First-principles data

- CsNbB2O6 [Pmn21], on the r2SCAN structure: HSE06 with spin-orbit coupling theoretical least direct gap 5.08 eV
- rock-salt EuS: DFT-PBE lattice constant a 5.850 Å; vs measured: a = 5.96 Å (NaCl type)
- 3R-AgGaO$_{2}$: HSEsol theoretical least direct gap 3.59 eV; vs measured: AgGaO2 (β, cristobalite structure, Pna21): band gap 2.18 eV
- YbVO$_{4}$ [I4$_{1}$/amd, #141]: rev-vdW-DF2 spin moment of Yb 0.82 μB
- CsAg$_{5}$Te$_{3}$ [P4$_{2}$/mnm, #136], geometry from r2SCAN plus rVV10 nonlocal correlation: DD-RSH-CAM (remark: without spin–orbit coupling, which may invert its bands) theoretical band gap 0.7 eV
- CrB-type YSi: revPBE+D3 formation energy -1.0 eV/atom; vs measured: formation enthalpy -135 kJ/mol (298 K)
- C15 ScIr$_{2}$ [Fd-3m, #227]: hybrid DFT (HSE06) formation energy -0.8 eV/atom; vs measured: formation enthalpy -199 kJ/mol, or -0.687 eV per atom (by direct synthesis calorimetry)
- fersmite (CaNb$_{2}$O$_{6}$): BLYP theoretical least direct gap 3.71 eV
- inverse spinel CuFe2O4 [Imma]: HSE06+D3 (remark: D3 may have made this false) spin moment of Cu 0.72 μB, spin moment of Fe 3.98 μB
- wurtz-kesterite Li$_{2}$ZnSnSe$_{4}$, geometry optimized with r2SCAN: hybrid DFT (HSE06) theoretical band gap 2.6 eV; vs measured: band gap 2.0 eV (monoclinic)
- Heusler Ni2VSn [Fm-3m]: BEEF-vdW volume 14 Å³/atom; vs measured: volume 13.74 Å³/atom (diffraction)
- rock-salt TiC: rVV10 elastic constant C33 495 GPa, elastic constant C44 166 GPa, elastic constant C66 166 GPa; vs measured: C44 175 GPa
- RbCuZrS$_{3}$ [Cmcm, #63]: DFT (r2SCAN) volume 23 Å³/atom
- La2S3 [Pnma]: BLYP formation energy -2.3 eV/atom; vs measured: formation enthalpy -1184.1 kJ/mol, or -2.4545 eV/atom (rhomb, 298 K)
- TaCl3 [C2/m]: rVV10 lattice constant a 6.204 Å, lattice constant b 9.927 Å, lattice constant c 6.334 Å, cell angle β 106.56 degrees
- Cs$_{2}$W$_{3}$O$_{9}$(TeO$_{3}$) [P6$_{3}$, #173]: HSE06+D3 theoretical band gap 4.1 eV
- Tl$_{2}$Hg$_{3}$Te$_{4}$ [C2/c, #15]: PBE+D3 lattice constant a 12.616 Å, lattice constant b 7.493 Å, lattice constant c 13.655 Å, cell angle β 117.83 degrees
- Td-WTe$_{2}$: BLYP (remark: it relaxed far from the starting structure) lattice constant a 3.625 Å, lattice constant b 6.436 Å, lattice constant c 28.847 Å; vs measured: a = 3.496, b = 6.282, c = 14.073 Å (orthorhombic Td, earlier experimental lattice parameter, on the paper's own axes)
- Cs$_{2}$CdGe$_{3}$S$_{8}$ [P2$_{1}$2$_{1}$2$_{1}$, #19]: DFT (r2SCAN) formation energy -0.8 eV/atom
- L12 ScAl3 [Pm-3m]: B3LYP lattice constant a 4.118 Å; vs measured: a = 4.104 Å (cubic)
- inverse spinel CoGa$_{2}$O$_{4}$ [Imma, #74]: r2SCAN+U formation energy -1.9 eV/atom
- orthorhombic SiSe$_{2}$: LAK lattice constant a 6.058 Å, lattice constant b 10.068 Å, lattice constant c 5.907 Å; vs measured: a = 6.003 Å (quoted from Pearson's Handbook, on the paper's own axes)
- BaB6 [Pm-3m]: DFT-PBE lattice constant a 4.266 Å; vs measured: a = 4.268 Å (cubic hexaboride)
- monoclinic GaTe: MS2 lattice constant a 18.179 Å, lattice constant b 4.074 Å, lattice constant c 10.763 Å, cell angle β 107.53 degrees; vs measured: a = 17.404, b = 4.077, c = 10.456 Å (on the paper's own axes)